PBE+U gives orthorhombic niobium tantalum oxide NbTaO₄ (Cmmm) a volume of 12.0 Å³ per atom.

vdW-DF-cx gives tetragonal HfAl intermetallic (P4/mmm) (using the TiAl cell parameters) a calculated band gap of 0.00 eV.

MACE-MPA-0 (machine-learned potential) predicts that CuGa2Al3O8 (P1) (remark: doubtful) has an energy of formation of -2.37 eV per atom.

MACE-MPA-0+D3(BJ) (machine-learned potential) predicts that trigonal Ga₄SSeTe₂ (P3m1) has a shear modulus (Hill average) of 18.43 GPa, a Young's modulus (Hill average) of 46.03 GPa, an elastic constant C11 of 68.55 GPa, an elastic constant C12 of 20.73 GPa, an elastic constant C13 of 13.62 GPa and an elastic constant C33 of 47.93 GPa.

LDA gives wurtzite AlN (P6₃mc) (-2.4% equibiaxial strain in (0001)) a lowest optical phonon at the zone centre (negative if imaginary) of 227.0 cm⁻¹.

PBE gives trigonal Ge₂PbSe₃ (P3̄m1) a bulk modulus of 53 GPa.

PBEsol gives cubic O₃W (remark: doubtful: it includes the strain energy of another functional's geometry) an energy of formation of -2.16 eV per atom. In the lab, it shows a formation enthalpy of -843 kJ/mol (ReO3 type).

PBE0 gives monoclinic BrGeI₂Rb (Cm) (+1.2% strain applied along the [001] axis) a calculated band gap of 2.10 eV.

PBE predicts that anatase HfO2 (I41/amd) has a calculated smallest direct gap of 4.676 eV. Experiment gives HfO2 (phase not stated) a smallest direct gap of 5.9 eV.

MS2 predicts that monoclinic lithium niobium selenide LiNbSe₃ (C2/c) (remark: doubtful: it includes the strain energy of another functional's geometry) has an energy relative to the C2/m order of 43.96 meV/atom.

optB88-vdW predicts that orthorhombic BN (Fmm2) (biaxially strained by -3.6% in the (010) plane, cell otherwise fixed) has a lowest optical phonon at the zone centre (negative if imaginary) of 680.7 cm⁻¹.

PBE predicts that orthorhombic TaNbNi₆ intermetallic (Pmm2) (-0.75% equibiaxial strain in (100)) has a density of states within about 0.2 eV of the Fermi level of 0.640 states/eV per atom, an energy relative to the unstrained cell of 1.857 meV/atom and a mean in-plane stress, positive in tension of -3.095 GPa.

GFN1-xTB (tight binding) gives trigonal CSi₃ (P3m1) (-2.4% strain applied along the [0001] axis) a volume of 16.1 Å³ per atom.

MACE-MPA-0+D3(BJ) (machine-learned potential) gives LuBiAl2O6 (P4/mmm) (at 10 GPa) (remark: without LO-TO splitting) a top optical phonon of 851 cm⁻¹.

PBEsol predicts that rhombohedral CHfPbSn (R3m) (pressure: 1 GPa) has a volume of 22.7 Å³ per atom.

rVV10 predicts that monoclinic O₇ScSi₂Y (C2) (+3.6% equibiaxial strain in (001)) has a hole mass (harmonic mean over directions) of 2.111 m_e.

PBE gives trigonal Al₂GaNSb₂ (P3m1) an energy of formation of 0.09 eV per atom.

PBEsol gives double perovskite AgCs₂F₆In (remark: doubtful) a hole mass (harmonic mean over directions) of 1.850 m_e.

CHGNet 0.3.0 (machine-learned potential) predicts that Ti4AlN3 (P63/mmc) has a volume of 11.4 Å³ per atom. When Ti4AlN3 (P63/mmc) is measured, the volume is 11.33 Å³/atom (diffraction).

LDA predicts that rhombohedral Al₅As₇B₂ (R3m) has a calculated band gap of 0.41 eV.

PBEsol gives B2 NiAl (Pm-3m) a volume of 11.7 Å³ per atom. Experiment gives it a volume of 11.96 Å³/atom (diffraction).

PBE predicts that orthorhombic Cu₂NiSn intermetallic (Cmcm) (-1% equibiaxial strain in (001)) has a lattice constant a of 5.315 Å, a lattice constant b of 9.523 Å, a lattice constant c of 4.371 Å, a density of 9.141 g/cm³, a mean distance to the nearest neighbour of 2.582 Å and a shortest distance from Ni to its first shell of neighbours of 2.620 Å.

PBE predicts that rhombohedral MgPbSSe (R3m) (-1.6% equibiaxial strain in (112̄0)) has a volume of 23.4 Å³ per atom.

rigid-ion Morse (force field) gives orthorhombic magnesium zinc oxide MgZn₂O₃ (Cmc2₁) (-1% equibiaxial strain in (010)) an energy relative to the unstrained cell of 1.000 meV/atom and a mean in-plane stress, positive in tension of -1.354 GPa.

rev-vdW-DF2 predicts that α-MoO₃ (Pnma) (+5.4% shear deformation between [010] and [100]) has a mean distance to the nearest neighbour of 1.765 Å, a shortest distance from Mo to its first shell of neighbours of 1.684 Å and a longest distance from Mo to its first shell of neighbours of 1.967 Å.

optB88-vdW predicts that CrMn3O8 (C2/m) has a net moment of 0.09 μB per atom.

PBE predicts that monoclinic NiCuAl₂ intermetallic (Cm) has a density of states within about 0.2 eV of the Fermi level of 0.236 states/eV per atom, a mean Fermi velocity of 8.147 10⁵ m/s, a Drude plasma energy (mean over directions) of 6.056 eV and a resistivity times mean free path, ρλ (mean over directions) of 12.32 10⁻¹⁶ Ω m².

PBE predicts that CdZn3S4 (P3m1) has a density of 4.206 g/cm³, a mean distance to the nearest neighbour of 2.378 Å, a lattice constant a of 3.920 Å, a lattice constant c of 12.96 Å and a mean distance from the S site to its 4 nearest neighbours of 2.413 Å.

GLLB-SC predicts that tetragonal PbS₄Si (I4̄) (pressure: 3 GPa) has a calculated band gap of 1.24 eV.

WC predicts that CrH2 (Fm-3m) (remark: not the ground state) has a mean Fermi velocity of 3.290 10⁵ m/s, a spin polarisation near the Fermi level of 0.16 % and a largest spin moment on one atom of 0.544 μB.

WC predicts that anatase-type O₂Zr has a calculated smallest direct gap of 4.134 eV. Measurements on O2Zr (monoclinic, P21/c) find a smallest direct gap of 5.3 eV (electron energy loss spectroscopy).

PBEsol predicts that trigonal gallium aluminum nitride GaAl₃N₄ (P3m1) has a hole mass (harmonic mean over directions) of 0.710 m_e.